## WSSe (space group P$\bar{3}$m1)
DFT-PBE results
calculated smallest direct gap: 1.754 eV
lab value: WSSe (alloy, P63/mmc): optical gap = 1.77 eV (1 layer, micro-photoluminescence peak)

## PbTiO$_2$S (space group Amm2), at a pressure of 4 GPa
revTPSS results
calculated smallest direct gap: 0.737 eV

## Sc3YGa2N6 (space group Cm), on the lattice of Sc3YAl2N6
DFT-PBE results
calculated smallest direct gap: 1.840 eV

## Zn2SeTe (space group P3m1)
GW (G0W0@PBE) results
calculated smallest direct gap: 1.194 eV
lab value: ZnSe0.5Te0.5 (alloy, F-43m): band gap = 2.12 eV

## ordered Ta$_{0.5}$Nb$_{0.5}$VO$_5$ (space group Pm)
PW91 results
calculated smallest direct gap: 1.704 eV

## 4H-SiC, ε$_{biax}$ = +2% in the (11$\bar{2}$0) plane, all other strains zero
GW (G0W0@PBE) results
calculated smallest direct gap: 4.111 eV
lab value: unstrained SiC (cubic, F-43m): smallest direct gap = 6.0 eV (300 K)

## CePbIn$_2$O$_6$ (space group R32)
DFT-HSE06 results
calculated smallest direct gap: 1.659 eV

## Cu2ZrWO6 (space group R-3)
LDA+U results
calculated smallest direct gap: 1.041 eV

## ordered Sn$_{0.25}$Ge$_{0.25}$Si$_{0.5}$O$_2$ (space group Pmmm)
PBE0@PBE results
calculated smallest direct gap: 4.405 eV

## MgCdSnGeO6 (space group R3), +1.5% biaxial strain in the (0001) plane
PBE0@PBE results
calculated smallest direct gap: 3.838 eV

## B$_6$N$_5$P (space group P$\bar{6}$m2), at a pressure of 8 GPa
DFT (LDA) results
remark: doubtful: the gap is so narrow that the bands may be crossed or inverted
calculated smallest direct gap: 0.070 eV

## ordered Sc$_{0.5}$Al$_{0.5}$N (space group P$\bar{3}$m1)
DFT-PBE results
calculated smallest direct gap: 1.379 eV

## MgAg$_2$SiTe$_4$ (space group I$\bar{4}$)
HSE06@PBE results
calculated smallest direct gap: 1.655 eV

## Cd3Te3O10 (space group P21)
DFT-PBEsol results
calculated smallest direct gap: 2.178 eV

## baddeleyite TiO$_2$
HSE06+D3(BJ)-ATM results
calculated smallest direct gap: 3.950 eV
lab value: TiO2 (anatase, I41/amd): smallest direct gap = 3.5 eV

## H2HgGeO4 (space group Pmc21), on the lattice of H2HgSiO4
HSE06@PBE results
remark: doubtful: a control may not isolate what it is meant to, or may not be quite as described
calculated smallest direct gap: 2.142 eV

## Ge$_2$BiSbS$_5$ (space group Cm), -1.5% uniaxial deformation along [001]
DFT (LDA) results
calculated smallest direct gap: 0.384 eV

## LiAuS$_2$ (space group Pnnm)
B3LYP results
calculated smallest direct gap: 2.661 eV

## CdZn$_2$Se$_3$ (space group P3m1)
GLLB-SC results
calculated smallest direct gap: 1.833 eV

## Ruddlesden-Popper Sr$_2$ZrO$_4$ (space group I4/mmm)
DFT-PBE results
calculated smallest direct gap: 3.345 eV

## Ti$_2$Pt$_2$AlP (space group R3m)
r2SCANh results
calculated smallest direct gap: 1.419 eV

## HfSi$_5$N$_8$ (space group Pm), in the GeSi$_5$N$_8$ lattice
GFN1-xTB (tight binding) results
calculated smallest direct gap: 1.891 eV

## h-BN (space group P6$_3$/mmc)
DFT (LDA) results
calculated smallest direct gap: 3.473 eV
lab value: BN (hexagonal (h-BN), P63/mmc): smallest direct gap = 6.45 eV (film, doped, 300 K, photocurrent excitation spectroscopy)

## LaYGeI2, sheet, +0.75% biaxial strain in its plane
HSE06@PBE results
calculated smallest direct gap: 1.052 eV

## Hf$_2$N$_2$S (space group P6$_3$/mmc)
PBE0 results
calculated smallest direct gap: 3.605 eV

## ordered Si$_{1.5}$Ge$_{1.5}$N$_4$ (space group R3)
DFT-r2SCAN results
calculated smallest direct gap: 3.694 eV

## Sn2F3I (space group Cmcm), +1% uniaxial strain along [100], other dimensions held
RPBE results
calculated smallest direct gap: 2.601 eV

## ScInGaAlO6 (space group R3)
WC results
calculated smallest direct gap: 3.083 eV

## W4S5Se3 (space group P3m1)
PBE+D3(BJ) results
calculated smallest direct gap: 1.257 eV

## RbCuTiN2 (space group P-4m2), +3% uniaxial strain along [100]
GW (G0W0@PBE) results
calculated smallest direct gap: 1.244 eV

## RbNaO (space group P4/nmm)
PBE0@PBE results
calculated smallest direct gap: 2.993 eV

## LiGaAsCl (space group I212121), +1% biaxial strain in the (010) plane
HSE06@PBE results
calculated smallest direct gap: 1.909 eV